We ran SevenNet-l3i5 (machine-learned potential) on Al₂CO (aluminium monoxycarbide) in R3m, #160 (in the unit cell of Ga₂CO) (remark: without LO-TO splitting) and found that its highest zone-center phonon is 728 cm⁻¹.
When cubic KSF is calculated with PBEsol, the lattice constant a is 8.072 Å, the density is 2.782 g/cm³ and the mean distance to the nearest neighbour is 1.967 Å. Experimentally, it has a = 8.19 Å (J1_1 (K2PtCl6 type), diffraction) and a density of 2.666 g/cm³ (cubic, 290 K).
We ran PBE on GeBi₂Se₂Te₂ in Imm2, #44 (remark: doubtful: the gap is so narrow that the bands may be crossed or inverted) and found that its computed smallest direct gap is 0.042 eV.
We ran PBEsol on bcc wolfram and found that its density of states within about 0.2 eV of the Fermi level is 0.468 states/eV per atom, its mean Fermi velocity is 8.217 10⁵ m/s, its shear modulus (Hill average) is 158.4 GPa, its Young's modulus (Hill average) is 408.7 GPa, its elastic constant C11 is 547.3 GPa and its elastic constant C12 is 212.3 GPa. In experiments on it, the shear modulus is 160.6 GPa (293 K), the Young's modulus is 410 GPa (bcc), the C11 is 517 GPa (single crystal, 298 K) and the C12 is 198 GPa (bcc).
When AuRuMoTi in F-43m, #216 (2 GPa) is calculated with PBE, the lattice constant a is 6.331 Å, the density is 11.57 g/cm³ and the mean distance to the nearest neighbour is 2.741 Å.
When WS₃ (tungsten(VI) sulfide) in P4/nmm, #129 is calculated with LDA, the lowest optical phonon at the zone centre (negative if imaginary) is -96.00 cm⁻¹.
When an atomically thin sheet of ScGeGaTe₄ is calculated with PBE, the computed band gap is 0.00 eV.
We ran r²SCAN+rVV10 on MoZrN₂ in P-3m1, #164 ((11-20)-plane biaxial strain: +3%) and found that its density of states within about 0.2 eV of the Fermi level is 0.292 states/eV per atom.
We ran PET-OMat-S (machine-learned potential) on layered perovskite SRO214 in I4/mmm, #139 (uniaxial strain ε = -1% along [100]) and found that its volume is 13.9 Å³ per atom. In the lab, unstrained Sr2RuO4 (I4/mmm) shows a volume of 13.75 Å³/atom (diffraction).
When ScAlO₃ (scandium orthoaluminate) in C2/m, #12 is calculated with PBE, the electron effective mass is 1.35 electron masses.
We ran PBE on Ti₂NaCAs in P4mm, #99 (remark: doubtful) and found that its density of states within about 0.2 eV of the Fermi level is 0.416 states/eV per atom.
We ran r2SCAN on ZrO2 in Pca21 and found that its computed band gap is 4.42 eV. When ZrO2 (phase not stated) is measured, the band gap is 5.8 eV.
When AlVLa₂O₆ in P4/mmm, #123 is calculated with RPBE, the computed band gap is 0.00 eV.
When Heusler Co₂FeGe is calculated with LDA (remark: without LO-TO splitting), the highest zone-center phonon is 260 cm⁻¹.
When CuCd₂O₃ in Immm, #71 is calculated with PBEsol, the volume is 12.0 Å³ per atom.
When nisbite (nickel diantimonide) ((010)-plane biaxial strain: -1.6%) is calculated with r2SCAN, the density of states within about 0.2 eV of the Fermi level is 0.384 states/eV per atom, the energy relative to the unstrained cell is 6.969 meV/atom and the mean in-plane stress, positive in tension is -3.395 GPa.